First-principles data

Compound	Symmetry	System	Functional	Remark	Electron effective mass [m_e]	observed
PtSnSe<sub>3</sub>	C2/m, monoclinic	+5.4% shear strain between [100] and [010]	r2SCAN+rVV10	-	0.33	-
Li<sub>2</sub>CdSiS<sub>2</sub>Se<sub>2</sub>	Cc, monoclinic	-0.75% biaxial strain in the (001) plane	DFT (r2SCAN)	-	0.24	-
C<sub>2</sub>Cl<sub>4</sub>N<sub>3</sub>P	Cmcm, orthorhombic	-1% uniaxial strain along [001]	r2SCAN+D3(BJ)	doubtful	4.11	-
InGaP<sub>2</sub>	P3m1, trigonal	+1.5% biaxial strain in the (0001) plane	AM05	-	0.08	InGaP2 (alloy, F-43m): electron mass = 0.092 m_e (film, optically detected cyclotron resonance)
GeSnS<sub>2</sub>Se<sub>2</sub>	Cm, monoclinic	-	r2SCAN+D3(BJ)	doubtful	0.39	-
C<sub>5</sub>H<sub>5</sub>N<sub>3</sub>O	P-1, triclinic	-	HSE06+D3	-	2.01	-
C<sub>5</sub>H<sub>9</sub>NO<sub>3</sub>S	P1, triclinic	-	PBEsol+D3(BJ)	-	3.05	-
CaPbAl<sub>2</sub>O<sub>5</sub>	Cm, monoclinic	-	PBEsol+D3	-	0.43	-